BaLa2CoS5 (I4/mcm): theory against experiment

Volume. In the lab it is 23.61 Å³/atom (diffraction). Calculations give 24.09 Å³/atom with DFT (r2SCAN) and 23.96 Å³/atom with DFT (PBE).